Computed values

## BiInSe3 (space group R3m)
r²SCAN+rVV10 results
cell volume per atom: 29 A^3/atom

## Zr2TiN3 (space group P-3m1)
r2SCAN results
cell volume per atom: 11 A^3/atom

## SrMg5As4 (space group P-3m1)
r²SCAN+rVV10 results
cell volume per atom: 23 A^3/atom

## rubidium hexafluorohafnate(IV) (space group P-3m1)
HSE06 results
cell volume per atom: 18 A^3/atom
experimental value: volume 17.43 Å³/atom (diffraction)